Within SCAN, B2 IrZr is found to have an atomic volume of 17.6 Å³ per atom. Measurements on IrZr (Pm-3m) find a volume of 18.26 Å³/atom (diffraction). geikielite (MgTiO3) (R-3) was studied in vdW-DF2, under hydrostatic pressure, where its B0 equals 151 GPa. In the lab, it shows a bulk modulus of 161 GPa (single crystal, high-pressure single-crystal X-ray diffraction).